## zinc-blende SiGe
r²SCAN results
bulk modulus: 84 GPa

## trigonal Ca$_2$SbCl (P3m1)
GGA-PBEsol results
remark: doubtful
hole mass (harmonic mean over directions): 0.781 m_e

## α-quartz silicon dioxide (P3$_1$21), Ga substituting for Si, 1-in-9 replacement
DFT-LDA results
remark: doubtful: it includes the strain energy of another functional's geometry
substitution energy: 6.21 eV

## monoclinic AlAgSSe (010) (Cc), t$_{film}$ = 8.3 Å
GGA-PBE results
ionization energy: 5.73 eV

## In2O3 (C2/m), (100) surface, 17.4 Å film
GGA-PBEsol results
surface energy: 0.88 J/m²

## Li2SnN2 (P-3m1), (10-11) surface, 7.5 Å film
HSE06@PBE results
calculated smallest direct gap: 1.965 eV

## orthorhombic germanium monosulfide (Pnma), nanosheet, 2-layer
vdW-DF-cx results
electron affinity: 3.53 eV
measured: GeS (Pnma): electron affinity = 4.11 eV (photoemission ionisation energy minus band gap)

## W4GeSi7 (Amm2), Zn substituting for Si (site 1 of 5), 1 in 21
r²SCAN results
lattice constant a: 9.116 Å
lattice constant b: 4.559 Å
lattice constant c: 7.894 Å
mean distance from the doped site to its 10 nearest neighbours: 2.649 Å
change in volume per atom: 0.376 %

## beta-silicon nitride
GGA-PBE results
volume: 10.6 Å³ per atom
measured: volume = 10.39 Å³/atom (200 K, diffraction)

## monoclinic Bi$_4$Ni$_3$ (001) (C2/m), t$_{film}$ = 10.9 Å
r2SCAN+rVV10 results
work function: 4.20 eV

## rhombohedral antimony(III) selenide (R$\bar{3}$m), nanosheet, 2-layer
PBE+D3(BJ) results
mean distance to the nearest neighbour: 2.829 Å
height between the outermost atoms: 16.28 Å
mean spacing of the layers: 9.409 Å

## monoclinic Sn$_2$Si$_3$C$_5$ (Cm), neutral Si on the Sn site (site 1 of 2), 30-atom supercell, referenced to the pure elements
r²SCAN results
remark: doubtful: it includes the strain energy of another functional's geometry
formation energy: -1.91 eV